{"formula": "HfZrCN", "sg": "P4/mmm", "case": "at 4.5 GPa", "xc": "GGA-PBEsol", "remark": "without LO-TO splitting", "maximum zone-center phonon frequency (no LO-TO splitting) [cm-1]": 563}
{"formula": "ScInN2", "sg": "P4/mmm", "case": "fixed ScGaN2 cell", "xc": "SevenNet-0 (machine-learned potential)", "remark": "without LO-TO splitting", "maximum zone-center phonon frequency (no LO-TO splitting) [cm-1]": 528}
{"formula": "GaP", "case": "+2% (110) biaxial strain", "xc": "PW91", "remark": "without LO-TO splitting", "maximum zone-center phonon frequency (no LO-TO splitting) [cm-1]": 346, "expt.": "unstrained GaP (zinc blende, F-43m): highest zone-centre phonon 367.3 cm⁻¹ (300 K, Raman scattering)"}
{"formula": "NiAgAl2", "sg": "R3m", "xc": "EAM (force field)", "remark": "doubtful: it relaxed to a cell whose proportions differ from the given one's by over 8%; without LO-TO splitting", "maximum zone-center phonon frequency (no LO-TO splitting) [cm-1]": 287}
{"formula": "A-La2O3", "case": "ε_biax = +3% in the (0001) plane, all other strains zero", "xc": "revPBE", "remark": "without LO-TO splitting", "maximum zone-center phonon frequency (no LO-TO splitting) [cm-1]": 405, "expt.": "unstrained La2O3 (P-3m1): highest zone-centre phonon 408 cm⁻¹ (single crystal, Raman spectroscopy)"}
{"formula": "HfPtS4", "sg": "P2/m", "case": "-1% (100) biaxial strain", "xc": "vdW-DF-C09", "remark": "without LO-TO splitting", "maximum zone-center phonon frequency (no LO-TO splitting) [cm-1]": 354}
{"formula": "C", "sg": "Fd-3m", "xc": "SCC-DFTB (tight binding)", "remark": "without LO-TO splitting", "maximum zone-center phonon frequency (no LO-TO splitting) [cm-1]": 1402, "expt.": "highest zone-centre phonon 1332 cm⁻¹ (diamond, single crystal, Raman)"}
{"formula": "Sr2HfTiO6", "sg": "I4/m", "xc": "SevenNet-0 (machine-learned potential)", "remark": "without LO-TO splitting", "maximum zone-center phonon frequency (no LO-TO splitting) [cm-1]": 793}